vdW-DF2 predicts that NaLiMgSe2 (P3m1) has a V/N of 24 Å3/atom. Experimentally, BaZnSi (P63/mmc) has a volume of 26.90 Å³/atom (diffraction). PET-OMat-S (machine-learned potential) predicts that BaZnSi (P6₃/mmc) has a V/N of 27 Å3/atom. HISS predicts that Pd2CuSn4 (R-3m) (at 3 GPa) has a V/N of 20 Å3/atom. HSE06 predicts that HfTiRu₂ (Fm3̄m) has a V/N of 16 Å3/atom. Experimentally, HgTe (F-43m) has a volume of 33.85 Å³/atom (diffraction). optB88-vdW predicts that HgTe (P3₂21) has a V/N of 33 Å3/atom. MS1 predicts that Hf₃TaC₄ (P4/mmm) has a V/N of 12 Å3/atom. HSE06 predicts that Ta3Nb3As3Sb2P (C2) (at 6 GPa) has a V/N of 18 Å3/atom. r2SCAN gives LaLuP₂ (P4/mmm) a V/N of 25 Å3/atom. LDA predicts that TiIr₂Al (I4/mmm) has a V/N of 14 Å3/atom. HSE06 gives Ru₄GeSi (P4/mmm) a V/N of 15 Å3/atom. r2SCAN gives HgGa₄P₄Se (R3m) (biaxial ε∥ = -0.75%, (0001) plane) a V/N of 21 Å3/atom. HSEsol+SOC gives BaAsF (Cmcm) (biaxial ε∥ = +1%, (001) plane) a V/N of 24 Å3/atom. When unstrained SiC (51-layer polytype, R3m) is measured, the volume is 10.34 Å³/atom (diffraction). PET-OMAD-S (machine-learned potential) gives 4H-SiC (biaxial ε∥ = +3%, (101̄0) plane) a V/N of 11 Å3/atom. As measured, unstrained KNbO3 (P4mm) has a volume of 12.98 Å³/atom (diffraction). AM05 predicts that rhombohedral perovskite KNbO₃ (biaxial ε∥ = +2.4%, (112̄0) plane) has a V/N of 13 Å3/atom. PET-OMat-S (machine-learned potential) gives MnCo2Sn3 (Cmmm) (-1% biaxial strain in the (100) plane) a V/N of 18 Å3/atom. HISS gives Nb2IrCo3 (R-3m) a V/N of 13 Å3/atom. MACE-MPA-0 (machine-learned potential) predicts that BaCaP2As2 (P-1) has a V/N of 26 Å3/atom. r2SCAN gives KGaSe₂ (I4/mcm) a V/N of 26 Å3/atom. BEEF-vdW gives Zr₃Ni₂Ga (P4/mmm) a V/N of 17 Å3/atom. r2SCAN predicts that In₂Ga₂AlP₅ (I4̄m2) has a V/N of 22 Å3/atom. PET-MAD-S 1.6+D3(BJ) (machine-learned potential) gives FrZnI₃ (P6₃/mmc) a V/N of 39 Å3/atom. PET-OMat-S (machine-learned potential) gives Sr2PtAuZn2Si4 (C222) a V/N of 19 Å3/atom. PET-OMat-S (machine-learned potential) predicts that Fe₆InSi (P4/mmm) has a V/N of 12 Å3/atom. revTPSS predicts that HfPbO₄ (I4̄m2) has a V/N of 15 Å3/atom. LDA gives Mg₄Bi₂O (I4/mmm) a V/N of 20 Å3/atom. r²SCAN+rVV10 predicts that Pb₆CdSe₇ (I4/mmm) has a V/N of 28 Å3/atom. rVV10 gives Co₃NiF₄Br₄ (Cm) a V/N of 19 Å3/atom. r²SCAN+D4 predicts that Rb₄AuI₂Cl (P2/m) has a V/N of 44 Å3/atom. SevenNet-l3i5+D3(BJ) (machine-learned potential) predicts that Lu₂CCl₂ (R3̄m) (at a pressure of 1.5 GPa) has a V/N of 20 Å3/atom. In the lab, unstrained Au5Sn (R32) shows a volume of 17.88 Å³/atom (diffraction). PBEsol gives Au₅Sn (R32) ([0001] axis strained uniaxially by +0.75%) a V/N of 18 Å3/atom. PBEsol predicts that double perovskite Ba2ScNbO6 (Fm-3m) has a V/N of 14 Å3/atom. HSE06 gives Ba2Au2CoO2Se2 (I4/mmm) (remark: doubtful: it relaxed to a cell whose proportions differ from the given one's by over 8%) a V/N of 20 Å3/atom.